Calculated properties

Hf2BN (R3m, no. 160) by PBEsol, Reuss's bound at 300 K → Reuss bulk modulus at 300 K by PBEsol 219 GPa
lithium gallium selenide (I-42d, no. 122) by r²SCAN+rVV10 → density 4.24 g/cm³, energy above competing phases -75 meV/atom, cohesive energy 3.56 eV/atom; vs experimental value: LiGaSe2 (Pna21): density 4.24 g/cm³ (single crystal, calculated from X-ray cell)
FeRuP4 (P21/c) by r2SCAN (remark: without LO-TO splitting) → highest zone-center phonon 502 cm⁻¹
La6UO12 (R-3, no. 148) by r2SCAN → calculated least direct gap 2.23 eV
sodium zinc antimonide (P4/nmm, no. 129) by anisotropic Eliashberg theory in PBEsol → superconducting temperature by anisotropic Eliashberg theory 1.9 K
LiYPtGe (F-43m) by r2SCAN → formation energy -0.8 eV per atom
TlCu4S3 (P4/mmm, no. 123) by r²SCAN with the coupling to phonons → Sommerfeld coefficient γ in r2SCAN 10.95 mJ/(mol K²)
BaSi8 (P-3m1) by PBEsol → mean linear thermal expansion at 300 K in the full quasi-harmonic approximation by PBEsol 5.9 10⁻⁶/K, share of the other modes' expansion at 300 K that stiffening modes cancel, by PBEsol 7 %
Ti2Au2Al (I4/mmm) by PBEsol → magnetic moment 0.0 μB per atom
CaSnTeO6 (P312, no. 149) by G0W0@r²SCAN → least direct gap by G0W0 from r2SCAN 5.70 eV, excess of the least direct gap over the band gap by G0W0 from r2SCAN 0.29 eV
Pt7Cu2AgAlO2 (R3m, no. 160) by r²SCAN+rVV10 (remark: the magnetic order is undecided) → magnetic moment 0.0 μB per atom
CuSe2 (Pnnm) by r²SCAN+rVV10 → magnetic moment 0.0 μB per atom
PuBr3-type dysprosium chloride by r²SCAN+rVV10 → formation energy -2.7 eV per atom; vs experimental value: formation enthalpy -977 kJ/mol, or -2.53 eV/atom (γ, PuBr3 type, 298 K)
Ta2OTe4Br10 (P-1, no. 2) by r²SCAN+D4 → density 5.16 g/cm³, energy above competing phases 2 meV/atom
H2OF3 (P2, no. 3) by r²SCAN+rVV10 → density 2.03 g/cm³, energy above competing phases 35 meV/atom, cohesive energy 2.82 eV/atom
KLuMg(CN2)F4 (Pnma, no. 62) by HSE06 → calculated band gap 5.8 eV
MnFeIr4 (P4/mmm, no. 123) by r2SCAN → root-mean-square Fermi velocity 4.04 10⁵ m/s
Ba2CuO3 (Immm, no. 71) by r2SCAN → density 6.28 g/cm³, energy above competing phases -26 meV/atom, cohesive energy 4.94 eV/atom
SrY2Te4 (P2/m) by r²SCAN+rVV10 → magnetic moment 0.0 μB per atom
AgGaSiTe4 (I-4) by r²SCAN+rVV10 → calculated band gap 1.6 eV
zinc-blende AlP (F-43m) by HSE06 → calculated band gap 2.3 eV; vs experimental value: band gap 2.45 eV (300 K, indirect absorption edge)
GST (R-3m, no. 166) by r²SCAN+rVV10 → density 6.28 g/cm³, cohesive energy 3.00 eV/atom; vs experimental value: Ge2Sb2Te5 (trigonal, P-3m1): density 6.441 g/cm³ (X-ray density)
SBr3Cl (Pc, no. 7) by r²SCAN+rVV10 → volume 30 Å³ per atom
Li2BeCl4 (I-42m, no. 121) by r2SCAN → electronic permittivity 2.44, lowest optical vibration at Γ 76 cm⁻¹, highest vibration at Γ, with the longitudinal shift 599 cm⁻¹